DFT results

Crystal  Symmetry  Case  Theory  Result  lab value
GdCo₂B₆  Immm, no. 71  -  r2SCAN+DMFT at 600 K with a fixed double counting, paramagnetic  DMFT spectral gap in the paramagnetic state 0.0 eV; DMFT mass enhancement 1.20; Sommerfeld coefficient γ per formula unit from DMFT 6.7 mJ/(mol K²); maximum instantaneous local moment along a single axis (DMFT) 1.39 Bohr magnetons; largest long-lived local moment along one axis in paramagnetic DMFT 0.10 Bohr magnetons  -
CdBeO₂  I4̄2d, no. 122  (101) surface plane  r²SCAN  surface energy γ 1.35 J/m^2  -
Tc₃Pt  P6₃/mmc, no. 194  -  r²SCAN  magnetization M 0.00 μB/atom  -
HfWN₂  P4/mmm, no. 123  (110) surface plane  r²SCAN  electron work function 2.83 eV  -
BiV₂O₆  P1̄, no. 2  -  r2SCAN+U  average volume per atom 12.5 Å3/atom  -
HfVH4  P4/mmm  -  r²SCAN  magnetization M 0.31 μB/atom  -
Ca₂ZnSi  P2₁/m, no. 11  -  r²SCAN  magnetization M 0.00 μB/atom  -
K-struvite (KMgPO₄·6H₂O)  -  -  r2SCAN+rVV10  formation energy -1.56 eV per atom  formation enthalpy -3724.3 kJ/mol for KMgPO4(H2O)6, or -1.544 eV/atom (298 K)
sodium orthothioborate  C2/c, no. 15  -  the RPA on the volume (on PBEsol's orbitals)  RPA equilibrium volume 20.40 Å3/atom  volume 20.90 Å³/atom (diffraction)
Sr₄Ti₃Nb₂O₁₅  R3̄m, no. 166  -  HSE  formation energy -3.13 eV per atom  -
Fe₅Ge₂  R3̄m, no. 166  -  r²SCAN  formation energy 0.01 eV per atom  -
TaMo₇  Immm, no. 71  -  r²SCAN  magnetization M 0.00 μB/atom  -
zinc-blende BeSe  F-43m  -  diffusion Monte Carlo on cohesion (with LDA's fixed nodes)  DMC atomization energy per atom 3.94 eV per atom  cohesive energy 725 kJ/mol (heats of formation)
NiPdSn2  P-3m1  double counting: fixed, bands: r2scan, kelvin: 600  r2SCAN+DMFT at 600 K with a fixed double counting, paramagnetic  DMFT spectral gap in the paramagnetic state 0.0 eV; DMFT mass enhancement 1.13; Sommerfeld coefficient γ per formula unit from DMFT 5.6 mJ/(mol K²); largest long-lived local moment along one axis in paramagnetic DMFT 0.07 Bohr magnetons; maximum instantaneous local moment along a single axis (DMFT) 0.97 Bohr magnetons  -
AgIn₃As₂Se₂  P4̄m2, no. 115  -  the RPA on the volume (on r2SCAN's orbitals)  RPA equilibrium volume 28.02 Å3/atom  -
ScPd₆Bi  P4/mmm, no. 123  -  r²SCAN  bulk modulus B 151 GPa  -
TiCuSi  Pnma, no. 62  (013) surface plane  r²SCAN  electron work function 4.32 eV  -
antiperovskite Eu₃SnO  -  -  r²SCAN  largest atomic magnetic moment 6.68 Bohr magnetons; magnetisation μ0M 1.95 T; spin polarization ratio at the Fermi energy (absolute value) 97 %; energetic preference for ferromagnetism over the lowest-lying alternative ordering 27 meV per magnetic atom  -
Fe₄Ti₂O₉  Cc, no. 9  -  r²SCAN  bulk modulus B 196 GPa  -
CoIr₃  I4/mmm, no. 139  -  r²SCAN  formation energy 0.00 eV per atom  -
Ni₂HfSb  P6₃/mmc, no. 194  -  r²SCAN  average volume per atom 15.6 Å3/atom  -
Ti2Pd2Cu  Cmcm  no spin  r²SCAN  shear elastic modulus 52.3 GPa; E 141 GPa  -
Ca3Ga(BO3)3  R-3  -  r²SCAN  shear elastic modulus 48 GPa; E 124 GPa  -
AgMgGaSe₃  Cc, no. 9  -  r²SCAN  mass density 4.79 g/cm^3; energy relative to competing phases 20 meV per atom; cohesive energy per atom 3.33 eV per atom  -